| formula | symmetry | case | theory | remark | result | expt. |
|---|---|---|---|---|---|---|
| Cr-Fe-Pt-Pd compound CrFe2PtPd2 | C2/m, #12 | - | PBEsol+DMFT | - | long-time d-shell moment in the paramagnet (maximum over sites) 3.839 μB; maximum instantaneous local moment of a d shell 4.018 μB | - |
| magnesium hafnium oxide (Mg2HfO4) | C2/m, #12 | (100)-oriented surface, film thickness 5.3 Å | HISS+SOC | - | valence band maximum below the vacuum level 7.76 eV | - |
| yttrium iron germanide (YFe4Ge2) | - | thin (100)-oriented layer, ≈7-Å-thick layer | DFT-r2SCAN | - | density of electronic states g(E) within roughly 0.2 eV on either side of the Fermi level 0.842 states/eV per atom; spin polarisation near the Fermi level -30.53 %; max. atomic spin moment ms 2.656 μB | - |
| MgPb2S3 | P-3m1 | - | HISS | - | computed lowest direct bandgap 1.625 eV; mh* (harmonic average over directions) 0.241 mₑ | - |
| Sc2Ga2GeO8 | C2/m, #12 | neutral O vacancy (VO) (next to 3 Ga and 1 Sc), 26-atom supercell, referenced to the pure elements | DFT-PBEsol | - | defect formation enthalpy ΔHf 4.87 eV | - |
| La2AsSe (110) | P4/mmm, #123 | film thickness 15.2 Å | DFT-HSE06 | doubtful: it includes the strain energy of another functional's geometry | surface energy per unit area 0.56 J/m2 | - |
| Sr7Pd2Ag2 | Imm2 | neutral Ag-on-Sr antisite (next to 3 Ag), 33-atom cell | DFT-r2SCAN | - | average outward displacement of the defect's nearest neighbors -0.589 Å; maximum host-atom displacement Δr_max 0.863 Å | - |
| Co2B | I4/mcm | Al substituting for B, 1 in 8 | DFT-r2SCAN | - | energy of substitution 1.62 eV | - |
| Sc-Ru-Sn compound Sc2RuSn | P4/mmm, #123 | (110)-oriented surface, film thickness 6.8 Å | HSE03 | doubtful | density of electronic states g(E) within roughly 0.2 eV on either side of the Fermi level 0.571 states/eV per atom | - |
| Cu3Au-type Pt3Sn | - | - | DFT-PBEsol | - | density of electronic states g(E) within roughly 0.4 eV on either side of the Fermi level 0.337 states/eV per atom | - |
| Hf-Zn compound Hf5Zn | P4/mmm, #123 | (110)-oriented surface, film thickness 4.4 Å | HSE03 | doubtful: it includes the strain energy of another functional's geometry | surface energy per unit area 1.64 J/m2 | - |
| Y2Si2O7 | P43212 | - | DFT-HSE06 | - | G_VRH 72.37 GPa; E_VRH 188.1 GPa; elastic stiffness constant C11 295.3 GPa; elastic stiffness constant C12 101.0 GPa; elastic stiffness constant C13 76.60 GPa; elastic stiffness constant C33 309.4 GPa | Y2Si2O7 (C2/m): shear modulus 65 GPa, Young's modulus 170 GPa |
| lead cadmium sulfide (PbCd3S4) | Pm, #6 | neutral O interstitial defect (O_{i}), 32-atom simulation cell | DFT-r2SCAN | - | maximum host-atom displacement Δr_max 0.378 Å | - |
| Mg-Pt-Pd compound MgPtPd4 | Cmmm, #65 | (100)-oriented surface, film thickness 3.9 Å | DFT-HSE06 | - | density of electronic states g(E) within roughly 0.2 eV on either side of the Fermi level 0.507 states/eV per atom | - |
| Ga5Al7 | C2/m | - | SCAN+rVV10 | - | density of electronic states g(E) within roughly 0.4 eV on either side of the Fermi level 0.410 states/eV per atom | - |
| copper silver cadmium iodide (CuAgCdI4) | C2, #5 | - | DFT-r2SCAN | - | mh* (harmonic average over directions) 0.754 mₑ; ΔE_mix vs. I-42m Ag2CdI4 and I-42m Cu2CdI4 -1.073 meV per atom | - |
| Pd6AuZn2 | Fmmm | (010) surface, 10.9 Å film | DFT-PBEsol | - | workfunction 5.07 eV | - |
| BaCa2Au2 | Cmc21 | neutral Ca vacancy (4-fold site), 30-atom cell, from the pure elements | MACE-MPA-0 (machine-learned potential) | - | defect formation enthalpy ΔHf 1.12 eV | - |
| Ba-Sc-Pd-Sn compound Ba2ScPd4Sn3 | P-4m2, #115 | neutral Sn vacancy (VSn) (4-fold site), 30-atom simulation cell | HSEsol | - | density of electronic states g(E) within roughly 0.4 eV on either side of the Fermi level 0.506 states/eV per atom | - |
| Sr-Sc-Pt-Ga compound SrScPt2Ga2 | P-3m1, #164 | (11-20)-oriented surface, film thickness 8.8 Å | N12 | - | density of electronic states g(E) within roughly 0.2 eV on either side of the Fermi level 0.688 states/eV per atom | - |
| Mg-Ir-In compound MgIr2In | Fm-3m, #225 | (110)-oriented surface, film thickness 6.7 Å | HISS | - | density of electronic states g(E) within roughly 0.2 eV on either side of the Fermi level 0.238 states/eV per atom | - |
| Au-Ag-Cd compound Au4Ag2Cd3 | C2/m, #12 | - | DFT-HSE06 | - | volume per atom 18.4 A^3/atom | - |
| Ti-Ni-Cu-Al compound TiNi2CuAl2 | Amm2, #38 | - | HISS | - | computed band gap Eg 0.00 eV | - |
| CaIrPtSi2 | P4/nmm | neutral Pt-on-Ir antisite, 30-atom cell | DFT-PBEsol | - | density of electronic states g(E) within roughly 0.4 eV on either side of the Fermi level 0.352 states/eV per atom | - |